MgV2O6 [C2/m] / PBEsol / average volume per atom: 13.2 A^3/atom [experiment: volume = 11.28 Å³/atom (diffraction)]